Calculated properties

We ran HSE06 hybrid DFT on chalcopyrite BeGeN₂ (+1.6% equibiaxial strain in (001)) and found that its calculated band gap is 4.3 eV. In experiments on unstrained BeGeN2 (Pmc21), the band gap is 4.9 eV (powder, diffuse reflectance).